First-principles data

Compound, Space group, Method, Result, experiment
CuCd₃AlTe₅, No. 1, HSE, calculated least direct gap 1.69 eV, -
orthorhombic-I stannic oxide, -, r²SCAN, calculated least direct gap 1.65 eV, SnO2 (P42/mnm): band gap = 3.5 eV (approximate)
CuBeAlO₃, No. 160, HSE, calculated least direct gap 3.78 eV, -
RhAsSe, No. 61, HSE, calculated least direct gap 1.60 eV, -
zinc-blende indium(III) arsenide, -, HSE, calculated least direct gap 0.25 eV, band gap = 0.36 eV
Ag₃Sn₅P₆, No. 217, HSE, calculated least direct gap 1.02 eV, -
cinnabar-type HgSe, P3221, r2SCAN+D4, calculated least direct gap 1.21 eV, HgSe (F-43m): band gap = 0.0 eV (zero-gap material)
SrGa₂O₄ (strontium gallate), No. 4, HSE, calculated least direct gap 4.81 eV, -
dolomite-type barium titanium borate, No. 148, r2SCANh, calculated least direct gap 3.91 eV; calculated band gap with spin-orbit coupling 3.89 eV; density 4.20 g/cm³; energy above competing phases -6 meV/atom, -
MgAl₂SiP₄, No. 8, r²SCAN, calculated least direct gap 2.19 eV, -
Ca3HgTi4O12, P42212, r2SCANh, calculated least direct gap 3.19 eV; calculated band gap with spin-orbit coupling 3.14 eV; density 5.22 g/cm³; energy above competing phases 16 meV/atom, -
Cd2TiNbO6, R-3, HSE, calculated least direct gap 3.07 eV; calculated band gap with spin-orbit coupling 3.00 eV; energy above competing phases 21 meV/atom, -